First-principles data

Task: estimate the PET-OMAD-S+D3(BJ) (machine-learned potential) result for ordered Hf0.5Zr0.5Cl4 (P2, monoclinic) (biaxially strained by +1% in the (001) plane).
Answer: volume 26 Å³/atom

Task: estimate the PBE+D3(BJ) result for ordered AlP0.25As0.5Sb0.25 (Cm, monoclinic).
Answer: volume 24 Å³/atom

Task: estimate the RPBE result for omeiite (As2Os).
Answer: volume 18 Å³/atom
Experiment gives As2Os (Pnnm) a volume of 16.66 Å³/atom (298 K, diffraction).

Q: What does r²SCAN give for CoFe (P-6m2, hexagonal) (biaxially strained by -1.5% in the (0001) plane)?
A: The volume is 11 Å³/atom.
Experiment gives unstrained CoFe (Pm-3m) a volume of 11.66 Å³/atom (diffraction).

Task: estimate the GFN1-xTB (tight binding) result for Mo2S8SnTi (C2/m, monoclinic) (biaxially strained by -0.8% in the (001) plane).
Answer: volume 19 Å³/atom

Task: estimate the PET-OMat-S (machine-learned potential) result for ordered CdS0.5Se0.25Te0.25 (P3m1, trigonal).
Answer: volume 29 Å³/atom

Task: estimate the GGA-PBE result for Bi3LaV (Pbcm, orthorhombic).
Answer: volume 29 Å³/atom

Task: estimate the PET-MAD-S 1.6 (machine-learned potential) result for CNNbTa (P3m1, trigonal) (uniaxial [0001] strain of -0.75%).
Answer: volume 14 Å³/atom

Q: What does GGA-PBEsol give for calcite-type nickelous carbonate (remark: not the ground state)?
A: The volume is 9 Å³/atom.
As measured, it has a volume of 8.98 Å³/atom (diffraction).

Q: What does SevenNet-l3i5 (machine-learned potential) give for Ge2PbSi (R3m, rhombohedral)?
A: The volume is 27 Å³/atom.

Task: estimate the AM05 result for CsCl-type RuSi (Pm-3m, cubic).
Answer: volume 12 Å³/atom

Q: What does DFT-LDA give for IrMn3Mo3Pt (Pm, monoclinic) (biaxially strained by +3% in the (001) plane)?
A: The volume is 14 Å³/atom.

Q: What does GGA-PBE give for ordered Ga0.4Al0.6As (R3m, rhombohedral) (biaxially strained by -4.5% in the (10-10) plane)?
A: The volume is 22 Å³/atom.

Task: estimate the GGA-PBE result for ordered CdS0.5Te0.5 (P4/mmm, tetragonal).
Answer: volume 25 Å³/atom

Task: estimate the GGA-PBEsol result for YTaO4 (yttrium orthotantalate) (P-4m2, tetragonal).
Answer: volume 11 Å³/atom
In experiments on YTaO4 (P2/c), the volume is 12.21 Å³/atom (diffraction).

Task: estimate the GGA-PBEsol result for wurtzite magnesium monoxide (P63mc, hexagonal) (biaxially strained by +2% in the (11-20) plane).
Answer: volume 12 Å³/atom
In experiments on unstrained MgO (Fm-3m), the volume is 9.35 Å³/atom (300 K, diffraction).